Simulation summary

At the HSE06 level, lanthanum arsenate (LaAsO4) (I41/amd, no. 141) shows a volume of 15 Å³/atom.
At the rigid-ion Morse (force field) level, hexagonal gadolinium oxide (+1.5% biaxial strain in the (10-10) plane) shows a volume of 15 Å³/atom. Experiment gives unstrained Gd2O3 (Ia-3) a volume of 15.70 Å³/atom (diffraction).